L12 FePt3 (Pm-3m) by rVV10 (remark: not the ground state) → density of states N(E) averaged over approximately E_F ± 0.4 eV 1.136 states/eV per atom, spin polarisation of the electronic states near the Fermi level -39.29 %, max. atomic spin moment m_s 3.285 μB, magnetocrystalline anisotropy K per atom (K > 0 for an easy axis) 0.000 meV atom⁻¹, volumetric magnetocrystalline anisotropy K_mc (positive for easy axis, negative for easy plane) 0.000 MJ/m³, orbital contribution to the magnetic moment of the most magnetic element 0.094 μB [lab value: ordered moment = 3.3 μB (for Fe, neutron diffraction); FePt3 (chemically disordered, Fm-3m): magnetic anisotropy constant = 0.006 MJ/m³ (film, uniaxial Ku, disordered by ion irradiation)]
TiCrMn (I4mm) by PBEsol → density of states N(E) averaged over approximately E_F ± 0.4 eV 0.634 states/eV per atom
trigonal silver tin arsenide (Ag2SnAs2) (No. 164) by LDA → density of states N(E) averaged over approximately E_F ± 0.4 eV 0.428 states/eV per atom
rhombohedral yttrium carbide (Y5C) (No. 166) by r2SCAN → density of states N(E) averaged over approximately E_F ± 0.4 eV 1.157 states/eV per atom